Ta₆NbVC₄ (space group P3m1), vanadium-site W, 1-in-4 replacement
functional: DFT-LDA
calculated HOMO-LUMO gap: 0.000 eV

K₃CuC₄N₄ (space group R3c), neutral vacancy on the C sublattice (3-fold site), 48 atoms per supercell
functional: HSE06 hybrid DFT
remark: doubtful
calculated maximum bandgap in the neighbourhood of the Fermi energy: 3.092 eV

TiMnAl2 (space group P4/mmm), (110) surface, 3.9 Å film
functional: DFT (PBEsol)
E_surf: 1.97 J/m^2

(100)-oriented K₂HgGeSe₄ surface (space group I4̄2m), 4.0 Å thin film
functional: r2SCAN meta-GGA
E_vac − E_CBM: 3.19 eV

(100)-oriented double perovskite Sr₂CoWO₆ surface (space group I4/m), 8.3 Å thin film
functional: r2SCAN+rVV10
remark: not the ground state
magnetic moment: 0.30 μB/atom

SrMgCu₁₀ (space group Pmmm), Cu-site Ag (site 4 of 5), 1-in-40 replacement
functional: SOGGA
DOS near EF (about ±0.4 eV): 0.353 states/eV per atom

Pu3Ga (space group Pm-3m), (311) surface, 5.4 Å film
functional: DFT (PBEsol)
remark: not the ground state
magnetic moment: 4.29 μB/atom

Zr3Fe2Ir (space group P4/mmm), (110) surface, 4.5 Å film
functional: DFT (PBEsol)
remark: doubtful
magnetic moment: 0.33 μB/atom

InAl₂NP₂ (space group Imm2), neutral vacancy on the In sublattice, 30 atoms per supercell
functional: DFT-LDA
remark: doubtful: the moment doesn't fit the electron count, so bands are partly filled on this k-mesh
net spin magnetisation per cell: 0.845 Bohr magnetons
largest atomic spin magnetic moment: 0.166 Bohr magnetons

Pt₈ZnIn₅Ga₂ (space group Amm2)
functional: PET-OMAD-S (machine-learned potential)
remark: doubtful: the cell and its end members may not have kept one structure
enthalpy of mixing ΔH_mix from the I4/mmm end members Pt₄Zn₃Ga and Pt₄In₃Ga: 17.06 meV/atom

Cr₆InSi (space group Pm3̄), neutral vacancy on the Si sublattice, supercell size: 32 atoms, reference: pure elements
functional: r2SCAN meta-GGA
defect formation enthalpy ΔHf: 4.04 eV

HfZr₅P₆ (space group C2/m), Zr-site Ta (site 3 of 3), 1-in-15 replacement
functional: PET-OMat-S (machine-learned potential)
substitution energy E_sub: 1.90 eV

In₅AlAs₆ (space group Pm), neutral vacancy on the As sublattice (site 3 of 6), 24 atoms per supercell
functional: r2SCAN+D3(BJ)-ATM
calculated HOMO-LUMO gap: 0.000 eV

(110)-oriented Ta₂VW₃ surface (space group P4/mmm), 8.9 Å thin film
functional: r2SCAN meta-GGA
E_surf: 3.02 J/m^2

In6AsP5 (space group P31m)
functional: r2SCAN+D3(BJ)
remark: doubtful: it includes the strain energy of another functional's geometry
heat of formation: -0.35 eV atom⁻¹

Mg₂Au₂Ag (space group P4/mbm), Ag-site Li, 1-in-8 replacement
functional: v2-sregTM
DOS near EF (about ±0.4 eV): 0.308 states/eV per atom

Sc₂AuAl₃ (space group R3̄m), neutral C interstitial, 24 atoms per supercell
functional: r2SCAN meta-GGA
largest host-atom relaxation distance: 0.327 Å

β-ZnMoO₄
functional: r2SCAN meta-GGA
cell parameter a: 4.677 Å
cell length b: 5.741 Å
length of lattice vector c: 4.870 Å
experiment: a = 4.698, b = 5.738, c = 4.896 Å (single crystal, 293 K, single-crystal X-ray diffraction, on the paper's own axes)

ZrGe2O6 (space group P-31m)
functional: rigid-ion Morse (force field)
modulus of rigidity (Hill average): 150.5 GPa
aggregate Young's modulus Y (VRH): 379.8 GPa
single-crystal elastic constant C11: 485.9 GPa
single-crystal elastic constant C12: 173.4 GPa
single-crystal elastic constant C13: 175.7 GPa
single-crystal elastic constant C33: 385.2 GPa

Pd₃S₂ (space group R32)
functional: DFT-LDA
calculated band gap: 0.00 eV

In₃Bi₃SeS₇ (space group Cm)
functional: r2SCAN meta-GGA
calculated density: 5.533 g/cm³
⟨dNN⟩: 2.651 Å
cell parameter a: 13.95 Å
cell length b: 8.206 Å
length of lattice vector c: 8.096 Å
lattice angle β of the conventional cell: 124.3 °

MgV₂O₆ (space group C2/m)
functional: DFT (PBEsol)
remark: doubtful: a label or description may not fit the structure that was computed
cell parameter a: 9.893 Å
cell length b: 3.463 Å
length of lattice vector c: 6.994 Å
experiment: a = 9.279, b = 3.502, c = 6.731 Å (powder, X-ray diffraction, on the paper's own axes)

K3B6O10Cl (space group R3m), neutral O vacancy (site 1 of 3), 60-atom cell
functional: HSE06+SOC
calculated maximum bandgap in the neighbourhood of the Fermi energy: 4.975 eV
calculated HOMO-LUMO gap: 4.975 eV

tetragonal InTe (space group I4/mcm), In-site Bi (4-fold site), 1-in-16 replacement
functional: DFT-LDA
remark: doubtful: it includes the strain energy of another functional's geometry
substitution energy E_sub: 1.10 eV